Calculated properties

When γ-InSe (under an applied pressure of 2 GPa) is calculated with rev-vdW-DF2, the volume per atom is 28.0 A^3/atom.

When TlCdFCl2 in P21/m is calculated with HSE06+BSE, the E_b (lowest direct exciton) is 0.690 eV and the refractive index at 589 nm including excitonic effects is 2.082.

When In3Ga3SSe5 in Cm is calculated with HSE06+D3(BJ), the enthalpy of formation is -0.63 eV per atom.

When monoclinic CsNaCdO2 in C2/m is calculated with DFT (PBEsol) (remark: doubtful), the mean electronic dielectric constant ε_∞ is 4.200 and the isotropically averaged refractive index n(λ → ∞) is 2.049.

We ran DFT (PBEsol) on Pb2Sn2S3Se in R-3m (-1.5% uniaxial strain along [0001]) and found that its calculated VBM–CBM gap is 0.00 eV.

When Sb4Se3Te3 in Cm is calculated with r2SCAN+D3(BJ), the volume per atom is 30.0 A^3/atom.

We ran PET-OMat-S+D3(BJ) (machine-learned potential) on chalcopyrite ZnGeP2 (biaxial ε_∥ = -1%, (001) plane) and found that its volume per atom is 19.5 A^3/atom. In experiments on unstrained ZnGeP2 (I-42d), the volume is 20.05 Å³/atom (diffraction).

When rhombohedral Mg2HgZn2Te5 in R3m (under +6.75% shear between [0001] and [11-20]) is calculated with r2SCAN meta-GGA, the wavenumber of the lowest-lying optical phonon at the Brillouin zone centre (negative if imaginary) is 15.52 1/cm.

When CdSnSe2 in P4/mmm is calculated with HSE06 hybrid DFT, the calculated VBM–CBM gap is 0.00 eV.

When rhombohedral Ge2BiSbSe6 in R3 is calculated with rVV10, the arithmetic mean of the Voigt and Reuss shear moduli is 15.50 GPa, the isotropic Young's modulus in the Voigt–Reuss–Hill (VRH) scheme is 39.92 GPa, the highest Gamma-point phonon wavenumber of the calculated cell is 293.4 1/cm, the formation energy referenced to the R-3 phases of GeBiSe3 and GeSbSe3 is -0.005 meV atom⁻¹ and the Voigt-Reuss-Hill Poisson ratio ν_VRH is 0.287.

When orthorhombic Mg3Rh2Cu in Cmmm is calculated with r2SCAN meta-GGA, the volume per atom is 14.8 A^3/atom.

We ran DFT (PBEsol) on monoclinic MgBeSe2 in Cm and found that its volume per atom is 21.1 A^3/atom.

When rhombohedral MgHfSe3 in R-3 is calculated with HSE06 hybrid DFT, the calculated VBM–CBM gap is 2.04 eV.

We ran MS-B86bl on tetragonal Mg5Ni in P4/mmm and found that its enthalpy of formation is -0.02 eV per atom.

When trigonal In2ZrF6 in P-3m1 is calculated with MS0 (remark: doubtful: it includes the strain energy of another functional's geometry), the enthalpy of formation is -2.79 eV per atom.

We ran r2SCAN meta-GGA on tetragonal LuSc2InN in P4/mmm and found that its bulk resistivity at room temperature is 22.8 μΩ·cm.

We ran HSE06 hybrid DFT on Ti4CdC2P in P-6m2 and found that its mean density of states in a window of roughly ±0.2 eV centred on E_F is 0.427 states/eV per atom.

We ran DFT-LDA on orthorhombic Zr2AgAl in Pmm2 and found that its calculated VBM–CBM gap is 0.00 eV.

When B7N5P2 in I-4m2 (at 10 GPa) is calculated with CAM-B3LYP (remark: doubtful: the k-mesh, or the interpolation on it, may be too coarse), the calculated lowest direct bandgap is 7.365 eV.

When Na3Ba3AsSb2 in P-62m is calculated with r2SCAN meta-GGA, the calculated lowest direct bandgap is 1.099 eV.

When orthorhombic Mn2Al in Fmmm is calculated with PBEsol+DMFT, the largest persistent d-electron local moment in the paramagnet is 0.312 Bohr magnetons, the max. d-shell μ_inst is 1.995 Bohr magnetons and the QP mass enhancement is 1.451.

We ran HISS on orthorhombic Sn2Se3S in Fmm2 (in the unit cell of Pb2Se3S) and found that its calculated VBM–CBM gap is 0.00 eV.

When cubic NaSrZnBi in F-43m is calculated with DFT (PBEsol), the arithmetic mean of the Voigt and Reuss shear moduli is 16.47 GPa, the isotropic Young's modulus in the Voigt–Reuss–Hill (VRH) scheme is 41.39 GPa, the C11 is 50.90 GPa, the C12 is 17.11 GPa and the C44 is 16.19 GPa.

We ran DFT-LDA on cubic TiV2Mo in Fm-3m and found that its bulk modulus is 204 GPa.